Relaxed structures from a DFT study of wurtzite CdS (P63mc) with Br on 6.25% of the S sites (1.2×10²¹ cm⁻³); periodic array of neutral dopants, at the undoped r2SCAN+rVV10 lattice

They can include metastable forms, forms that only their symmetry keeps from distorting, and reference structures, such as a clean host or a free molecule. Many lattices were held, and may come from another functional.

A doped cell (Cd16S15Br), relaxed in r2SCAN on the undoped crystal's lattice:
{"group": "P3m1", "cell": {"a": 8.287, "c": 13.472}, "sites": [["Br", "1c", "2/3", "1/3", 0.816], ["Cd", "1a", 0, 0, 0.2514], ["Cd", "1a", 0, 0, 0.7448], ["Cd", "1c", "2/3", "1/3", 0.0272], ["Cd", "1c", "2/3", "1/3", 0.4978], ["Cd", "3d", 0.002, 0.501, 0.2521], ["Cd", "3d", 0.0308, 0.5154, 0.7435], ["Cd", "3d", 0.1652, 0.3304, 0.0025], ["Cd", "3d", 0.1663, 0.3326, 0.498], ["S", "1a", 0, 0, 0.0637], ["S", "1a", 0, 0, 0.5589], ["S", "1c", "2/3", "1/3", 0.3098], ["S", "3d", 0.0053, 0.5026, 0.0633], ["S", "3d", 0.1641, 0.3282, 0.8141], ["S", "3d", 0.1664, 0.3327, 0.3112], ["S", "3d", 0.5001, 0.0002, 0.5594]]}
